crystal, symmetry, case, theory, remark, result, experiment
monoclinic Al5As4P, Cm, "v_As^0 (site 1 of 4), 30-atom simulation cell", DFT-PBE, -, theoretical widest gap near the Fermi level 0.677 eV; theoretical gap between filled and empty levels 0.000 eV, -
trigonal PtS6Sn2, P-3m1, "N_S (site 1 of 3), on 1 of 24 sublattice sites", HSE06@PBE, -, theoretical widest gap near the Fermi level 1.207 eV; theoretical gap between filled and empty levels 1.207 eV; largest spin moment on one atom 0.286 μB, -
rhombohedral Ge3N8Si3, R3, "C_N (next to 1 Ge and 2 Si), doped with 12.5% carbon", DFT-PBE, -, theoretical widest gap near the Fermi level 0.955 eV; theoretical gap between filled and empty levels 0.101 eV, -
wollastonite-1A (CaO3Si), -, -, DFT (LDA), -, theoretical widest gap near the Fermi level 4.811 eV; theoretical gap between filled and empty levels 4.811 eV, -
tetragonal AlGaSe4Zn, I-4, "Cd_Ga, on 1 of 5 sublattice sites", DFT (LDA), -, theoretical widest gap near the Fermi level 1.688 eV; theoretical gap between filled and empty levels 0.000 eV, -
rhombohedral HgMgSeTe, R3m, -, DFT (r2SCAN), -, theoretical widest gap near the Fermi level 0.671 eV; theoretical gap between filled and empty levels 0.671 eV, -
ScInGa2O6, P-3m1, "Pb substituting for Ga, 1 in 6", r2SCAN+rVV10, -, theoretical widest gap near the Fermi level 1.337 eV; theoretical gap between filled and empty levels 0.000 eV, -
4H-CSi, -, "In_Si (site 2 of 2), on 1 of 16 sublattice sites", DFT (LDA), -, theoretical widest gap near the Fermi level 1.655 eV; theoretical gap between filled and empty levels 0.000 eV, "undoped CSi (4H, P63mc): band gap 3.23 eV (indirect)"
GeSi3C4, P3m1, "In substituting for Si (site 2 of 3), 8.33% In", DFT-PBEsol, -, theoretical widest gap near the Fermi level 1.599 eV; theoretical gap between filled and empty levels 0.000 eV, -
Na3As-type Na3Sb, -, "Mg_Na (11-fold site), on 1 of 18 sublattice sites", DFT-PBEsol, -, theoretical widest gap near the Fermi level 0.301 eV; theoretical gap between filled and empty levels 0.000 eV, "Na3Sb (hexagonal, Na3As type, P63/mmc): band gap 1.1 eV (n-type)"
rhombohedral I3Sb, R-3, -, r2SCAN+D3(BJ), -, theoretical widest gap near the Fermi level 2.282 eV; theoretical gap between filled and empty levels 2.282 eV, band gap 2.3 eV
orthorhombic MoSe4W, Pmma, "v_Se^0 (next to 1 Mo and 2 W), 24-atom simulation cell", r2SCAN0, -, theoretical widest gap near the Fermi level 1.777 eV; theoretical gap between filled and empty levels 1.777 eV, "Mo0.5W0.5Se2 (monolayer, P63/mmc): optical gap 1.57 eV (monolayer, 300 K, photoluminescence)"
monoclinic AlCu2O4Sc, P2/m, "Cd_Cu (4-fold site), doped with 12.5% cadmium", DFT (r2SCAN), -, theoretical widest gap near the Fermi level 1.557 eV; theoretical gap between filled and empty levels 0.000 eV, -
trigonal HfSSe, P-3m1, -, HSE03, -, theoretical widest gap near the Fermi level 0.658 eV; theoretical gap between filled and empty levels 0.658 eV, -
rhombohedral ClCu3S3Te, R3m, "v_Cu^0, 32-atom simulation cell", DFT (r2SCAN), -, theoretical widest gap near the Fermi level 1.116 eV; theoretical gap between filled and empty levels 0.000 eV, -
AlVO4, P63mc, "Pb substituting for Al, 1 in 6", hybrid DFT (HSE06), -, theoretical widest gap near the Fermi level 2.735 eV; theoretical gap between filled and empty levels 1.260 eV; net spin moment of the cell 1 μB; largest spin moment on one atom 0.232 μB, -
rhombohedral MgO2Zn, R-3m, +2.4% biaxial strain in the (0001) plane ({111} of the parent cubic lattice), HSEsol, -, theoretical widest gap near the Fermi level 4.130 eV; theoretical gap between filled and empty levels 4.130 eV, "Mg0.5Zn0.5O (alloy): band gap 4.5 eV (film, metastable solid solution)"
paraelectric SbSI, Pnma, -, rev-vdW-DF2, -, theoretical widest gap near the Fermi level 1.509 eV; theoretical gap between filled and empty levels 1.509 eV, "optical gap 1.95 eV (paraelectric, 300 K, optical absorption edge)"
alpha-AlLiO2, -, -, HSE06@PBE, -, theoretical widest gap near the Fermi level 8.337 eV; theoretical gap between filled and empty levels 8.337 eV, -
tetragonal AsGa3P2, I-4m2, "v_Ga^0 (next to 4 P), 30-atom simulation cell", DFT-PBEsol, -, theoretical widest gap near the Fermi level 1.050 eV; theoretical gap between filled and empty levels 0.000 eV, -
trigonal BeCd3S6Zn2, P3m1, -, DFT-PBEsol, -, theoretical widest gap near the Fermi level 1.399 eV; theoretical gap between filled and empty levels 1.399 eV, -
zinc-blende CdTe, F-43m, "neutral Te-on-Cd antisite, 32-atom cell", DFT-PBEsol, -, theoretical widest gap near the Fermi level 0.564 eV; theoretical gap between filled and empty levels 0.564 eV, "undoped CdTe (sphalerite, F-43m): band gap 1.5 eV (at Γ)"
orthorhombic O5Ta2, Cmmm, "Cl_O (site 3 of 3), +1.5% (001) epitaxial strain, dopant fraction 1/20", DFT-PBE, -, theoretical widest gap near the Fermi level 2.370 eV; theoretical gap between filled and empty levels 0.000 eV, "undoped O5Ta2 (Amm2): band gap 4.0 eV (powder, diffuse reflectance)"
cubic Al2CoO4, Fd-3m, "Al_Co^0, 28-atom simulation cell", DFT-PBE, "doubtful: the moment doesn't fit the electron count, so bands are partly filled on this k-mesh", theoretical widest gap near the Fermi level 0.669 eV; theoretical gap between filled and empty levels 0.000 eV, "Al2CoO4 (Fd-3m): band gap 3.9 eV (powder, nanostructure, diffuse reflectance)"
hexagonal MoSSe, P-6m2, -, hybrid DFT (HSE06), -, theoretical widest gap near the Fermi level 1.174 eV; theoretical gap between filled and empty levels 1.174 eV, "MoSSe (Janus 1H monolayer, P3m1): optical gap 1.75 eV (monolayer, 77 K, photoluminescence)"
monoclinic AlGaInPSb2, P2_1, "Sb_P^0, 24-atom simulation cell", DFT-PBEsol, -, theoretical widest gap near the Fermi level 0.219 eV; theoretical gap between filled and empty levels 0.219 eV, -
monoclinic Al3GaIn2N6, Cm, "v_In^0 (site 2 of 2), 36-atom simulation cell", DFT-PBEsol, -, theoretical widest gap near the Fermi level 0.953 eV; theoretical gap between filled and empty levels 0.000 eV, -
GaP, I-4m2, "Sn substituting for Ga, under +2.4% of biaxial strain in the (001) plane, 12.5% Sn", DFT (LDA), -, theoretical widest gap near the Fermi level 0.629 eV; theoretical gap between filled and empty levels 0.000 eV, "undoped GaP (phase not stated): band gap 2.26 eV (indirect, approximate)"
cubic CoHf4Ir3Sb4, P-43m, -, rev-vdW-DF2, -, theoretical widest gap near the Fermi level 1.233 eV; theoretical gap between filled and empty levels 1.233 eV, -
tetragonal GeN8Si5, I-4, "In_Si (site 2 of 2), doped with 10% indium", HSEsol, -, theoretical widest gap near the Fermi level 3.823 eV; theoretical gap between filled and empty levels 0.000 eV; net spin moment of the cell 1 μB; largest spin moment on one atom 0.098 μB, -
monoclinic N5Sc4Y, C2/m, "v_Sc^0 (site 2 of 2), 50-atom simulation cell", DFT (r2SCAN), -, theoretical widest gap near the Fermi level 0.734 eV; theoretical gap between filled and empty levels 0.000 eV, -
Al7P2As5, R3m, "Sn substituting for Al (site 7 of 7), 1 in 28", DFT (r2SCAN), "doubtful: the k-mesh, or the interpolation on it, may be too coarse", theoretical widest gap near the Fermi level 1.378 eV, -